First-principles data

crystal; symmetry; case; functional; remark; result; measured
cubic BaF2; Fm-3m; -; DFT-PBEsol; -; "lowest optical phonon at the zone centre (negative if imaginary) 182.1 cm⁻¹; mean lattice thermal conductivity at 300 K 6.655 W/(m K); mean lattice thermal conductivity at 300 K with a single isotope of each element 6.671 W/(m K)"; thermal conductivity 0.12 W/(cm K), or 12 W/(m K) (fluorite, single crystal, 273 K)
RhTaW2; P4/mmm; -; RPBE; -; volume 16 Å³ per atom; -
TiSi2C3; P3m1; +0.75% biaxial strain in the (0001) plane; DFT (LDA); -; volume 11 Å³ per atom; -
antifluorite K2Se; -; -; DFT-r2SCAN; -; volume 38 Å³ per atom; volume 37.69 Å³/atom (diffraction)
Ag3CuI4; P-43m; -; DFT-PBEsol; -; "density 5.890 g/cm³; mean distance to the nearest neighbour 2.663 Å; lattice constant a 6.319 Å; mean distance from Cu to its 4 nearest neighbours 2.586 Å; mean distance from Ag to its 4 nearest neighbours 2.789 Å"; -
ScInGaN3; P3m1; -; DFT-PBEsol; -; hole mass (harmonic mean over directions) 0.672 m_e; -
InGaAlN3; P3m1; -0.8% biaxial strain in the (0001) plane; DFT-PBEsol; -; strain normal to the (0001) plane 0.394 %; -
AuGeLu; P63mc; -; DFT-PBE; -; formation energy -0.7 eV per atom; -
Al3CoCu; P3m1; -; DFT-r2SCAN; -; volume 14 Å³ per atom; -
Ba2N; R-3m; +1% biaxial strain in the (0001) plane; SevenNet-l3i5 (machine-learned potential); -; "energy relative to the unstrained cell 1.316 meV/atom; mean in-plane stress, positive in tension 0.578 GPa"; -
Ag3Se4V; I-43m; -; DFT-PBEsol; -; volume 20 Å³ per atom; -
AgGaTe2; I-42d; -; LAK; -; hole mass (harmonic mean over directions) 0.191 m_e; -
3C-Ag; -; -; PW91; -; density of states within about 0.4 eV of the Fermi level 0.300 states/eV per atom; -
B3 AlAs; -; ε = +3% along [110], all other strain components zero; DFT-PBEsol; -; "energy relative to the unstrained cell 8.070 meV/atom; uniaxial stress, positive in tension 3.712 GPa"; -
anti-NiAs-type NNb; -; biaxially strained by +1% in the (0001) plane; DFT-PBEsol; without LO-TO splitting; highest zone-center phonon frequency 652 cm⁻¹; -
TiWMoAl; F-43m; -; DFT-r2SCAN; without LO-TO splitting; highest zone-center phonon frequency 341 cm⁻¹; -
PtTe; P42/mmc; -; DFT-PBEsol; -; "density of states within about 0.4 eV of the Fermi level 0.188 states/eV per atom; shear modulus (Hill average) 15.55 GPa; Young's modulus (Hill average) 44.27 GPa; elastic constant C11 139.2 GPa; elastic constant C12 35.89 GPa; elastic constant C13 98.97 GPa"; -
L10 CuNi; -; -; DFT-PBEsol; doubtful; density of states within about 0.2 eV of the Fermi level 1.141 states/eV per atom; -
rock-salt CTa; -; at a pressure of 12 GPa; DFT (LDA); -; "density of states within about 0.2 eV of the Fermi level 0.298 states/eV per atom; mean Fermi velocity 9.889 10⁵ m/s"; -
zinc-blende ClCu; -; -; DFT-PBE; -; calculated band gap 0.4 eV; band gap 3.4 eV
MgZnO2; R-3m; -1.5% biaxial strain in the (11-20) plane; DFT-PBEsol; -; "lattice constant c 14.40 Å; density 5.399 g/cm³; mean distance to the nearest neighbour 2.081 Å; shortest distance from Zn to its first shell of neighbours 2.106 Å; longest distance from Zn to its first shell of neighbours 2.138 Å; strain normal to the (11-20) plane 1.073 %"; -
beta-B2Mo; -; biaxially strained by +1.5% in the (0001) plane; PET-OMat-S (machine-learned potential); -; volume 9 Å³ per atom; unstrained B2Mo (P6/mmm): volume 8.14 Å³/atom (diffraction)
ordered Hg0.5Zn0.5S; P3m1; -; PET-OMAD-S (machine-learned potential); -; formation energy -0.5 eV per atom; -
Cd2Ga2Sr; I4/mmm; -; optB88-vdW; doubtful: it includes the strain energy of another functional's geometry; formation energy -0.4 eV per atom; -
Hf2NbC2N; P3m1; on the lattice of Hf2ZrC2N; DFT-PBEsol; -; "density of states within about 0.2 eV of the Fermi level 0.276 states/eV per atom; Drude plasma energy (mean over directions) 4.537 eV; Drude plasma energy (in the basal plane) 4.915 eV; Drude plasma energy (along c) 3.669 eV; resistivity times mean free path, ρλ (mean over directions) 14.79 10⁻¹⁶ Ω m²; resistivity times mean free path, ρλ (in the basal plane) 12.81 10⁻¹⁶ Ω m²"; -
2H-AlP; -; -; rSCAN; -; volume 20 Å³ per atom; -
AsBGaN; P-6m2; biaxially strained by +1% in the (0001) plane; PBE+D3(BJ); doubtful; mean in-plane stress, positive in tension 5.110 GPa; -
AlCoPtTi; P4mm; -; PET-OMat-S (machine-learned potential); -; formation energy -0.7 eV per atom; -
MgGeN2; R3m; -1.2% biaxial strain in the (0001) plane; PBEsol on HSE06 bands+SOC; -; "electron mobility at 300 K (mean over directions) 844.8 cm²/(V s); electron mobility at 300 K (in the strained plane, on average) 930.8 cm²/(V s); electron mobility at 300 K (normal to the strained plane) 673.0 cm²/(V s)"; -
AlBN2; Pmc21; -; DFT-PBE; doubtful: it includes the strain energy of another functional's geometry; energy of mixing from AlN and BN in the P63mc structure 243.3 meV/atom; -
rock-salt BaS; Fm-3m; -; PET-OMAD-S (machine-learned potential); -; volume 32 Å³ per atom; volume 32.58 Å³/atom (diffraction)
rock-salt PbTe; Fm-3m; -; DFT (LDA); -; volume 32 Å³ per atom; volume 29.18 Å³/atom (diffraction)